Calculated properties

crystal & space group & case & method & remark & result & lab value \\
\hline
tetragonal Si4CGe3 & P-4m2, #115 & - & r²SCAN+rVV10+SOC & - & mean density of states in a window of roughly ±0.2 eV centred on E_F 0.033 states/eV per atom & - \\
H3BOF4 & P-1 & at 4.5 GPa & rVV10 & - & theoretical E_g^dir 8.049 eV & - \\
orthorhombic InGa2AlAs4 (indium gallium aluminum arsenide) & Amm2, #38 & - & LDA & - & mean atomic volume 23.8 Å3/atom & - \\
rhombohedral Pb4GeCSn2 & R3m, #160 & - & BEEF-vdW & - & mean density of states in a window of roughly ±0.4 eV centred on E_F 0.420 states/eV per atom & - \\
tetragonal Sc3Ru2Si (scandium ruthenium silicide) & P4/mmm, #123 & using the Sc3Ru2Ga cell parameters & HSE06 & - & theoretical bandgap 0.00 eV & - \\
monoclinic LaYTe2F2 & P2/m, #10 & - & HSE06 & - & La–neighbour distance averaged over the 6 closest atoms 2.831 Å; Y–neighbour distance averaged over the 6 closest atoms 2.738 Å & - \\
rhombohedral NaBiSn2O6 (sodium bismuth tin oxide) & R3, #146 & - & HSE03+SOC & - & electron band mass 0.66 m_e & - \\
orthorhombic SrLaAgSeTe2 & Cmcm, #63 & - & BLYP & - & mean atomic volume 33.5 Å3/atom & - \\
P & Amm2 & +2% biaxial strain in the (001) plane & revPBE0 & - & theoretical E_g^dir 2.423 eV & unstrained P (black phosphorus (orthorhombic, layered), Cmce): band gap 0.28 eV (12 K, FTIR reflectivity) \\
tetragonal MnS (manganese sulfide) & I-4m2, #119 & - & MGGAC & - & maximum site-projected spin moment 4.406 Bohr magnetons & MnS (α, Fm-3m): ordered moment 5 μB (for Mn, 4.2 K) \\
rhombohedral Zr2AlC (zirconium aluminum carbide) & R-3m, #166 & - & HSEsol & - & theoretical bandgap 0.00 eV & - \\
orthorhombic MgHg2S3 (magnesium mercury sulfide) & Immm, #71 & - & HSE06 & - & ΔE_f -0.50 eV/atom & - \\
2H-WSe2 & - & applied [11-20]–[0001] shear of +3% & LDA & - & lowest optical-branch frequency at the BZ center (negative for an imaginary mode) 27.75 1/cm & - \\
rhombohedral RbSrCaO6I & R3, #146 & external pressure of 10 GPa & rev-vdW-DF2 & - & mean atomic volume 14.9 Å3/atom & - \\
In3GaSbPAs2 & Cm & - & rSCAN & doubtful: it includes the strain energy of another functional's geometry & ΔE_f -0.31 eV/atom & - \\
BaPdP & P-6m2 & - & PET-OMat-S (machine-learned potential) & - & ΔE_f -0.93 eV/atom & - \\